First-principles data

Crystal	Space group	System	Functional	V/N [Å^3/atom]	expt.
LuPaIr2	P21/c	-	DFT-r2SCAN	20.4	-
wolframite-type gallium orthotantalate	-	-	DFT-r2SCAN	10.6	-
KCuMnSe<sub>2</sub>	No. 66	-	DFT-r2SCAN	22.9	-
CsCr<sub>2</sub>OF<sub>5</sub>	No. 109	-	DFT-PBE	15.3	-
Rb<sub>3</sub>Mn<sub>2</sub>P<sub>2</sub>Cl	No. 107	-	r²SCAN+rVV10	28.4	-
Pt<sub>3</sub>Ge	No. 140	-	DFT-r2SCAN	15.3	-
Co6Ga2Se7S2	F222	-	DFT-r2SCAN	21.4	-
Hg2SiO4	I-42d	-	DFT-HSE06	17.6	-
sodium orthotitanate (Na<sub>4</sub>TiO<sub>4</sub>)	No. 2	-	DFT-PBE	14.5	-
V<sub>3</sub>Cr<sub>13</sub>	No. 221	-	DFT-PBE	11.8	-
Li<sub>2</sub>Pd<sub>2</sub>O<sub>3</sub>	No. 2	-	DFT-r2SCAN	11.2	-
Na2Sc2As2O	I4/mmm	-	r²SCAN+rVV10	19.7	-
K<sub>2</sub>AgBi	No. 194	-	r²SCAN+rVV10	33.5	K2AgBi (C2221): volume = 35.01 Å³/atom (diffraction)
Ca<sub>4</sub>MgCdSb<sub>4</sub>	No. 8	-	DFT-r2SCAN	30.1	-
ABW-type CsFeSiO<sub>4</sub>	-	-	r²SCAN+U	17.4	-
WSe2	C2/m	-	r²SCAN+rVV10	21.3	WSe2 (P63/mmc): volume = 20.26 Å³/atom (diffraction)
NaSrFeF<sub>6</sub>	No. 19	-	r²SCAN+U	14.4	volume = 14.51 Å³/atom (diffraction)
Th<sub>2</sub>CoNi	No. 38	-	DFT-r2SCAN	21.1	-
Cs<sub>3</sub>Sc<sub>2</sub>Br<sub>9</sub>	No. 160	-	r²SCAN+rVV10	34.0	-
MnCoZn<sub>2</sub>	No. 139	-	DFT-r2SCAN	12.7	-
thallium monosulfide (TlS)	No. 14	-	r²SCAN+rVV10	28.2	TlS (I4/mcm): volume = 25.76 Å³/atom (diffraction)
lithium indium disulfide (LiInS<sub>2</sub>)	No. 6	-	DFT-r2SCAN	22.8	LiInS2 (Pna21): volume = 22.43 Å³/atom (diffraction)
Ruddlesden–Popper La<sub>4</sub>Co<sub>3</sub>O<sub>10</sub>	No. 139	-	r²SCAN+U	12.2	-
UCI	No. 12	NSP calculation	r²SCAN+rVV10	23.1	-
LiIn3As2Se2	P-4m2	-	DFT-r2SCAN	27.4	-
AgAlSiTe<sub>4</sub>	No. 82	-	DFT-HSE06	31.1	-
CrMnSb	No. 131	-	DFT-r2SCAN	21.7	-
manganic fluoride (MnF<sub>3</sub>)	No. 15	-	DFT-HSE06	13.6	volume = 12.55 Å³/atom (diffraction)
TaO<sub>2</sub>Te	No. 11	-	DFT-r2SCAN	19.9	-
SrIr<sub>2</sub>In<sub>3</sub>	No. 191	NSP calculation	DFT-r2SCAN	21.8	-
LiCuAu<sub>2</sub>	No. 123	-	DFT-r2SCAN	14.5	-
cesium strontium bromide (CsSrBr<sub>3</sub>)	No. 63	-	DFT-PBE	41.2	-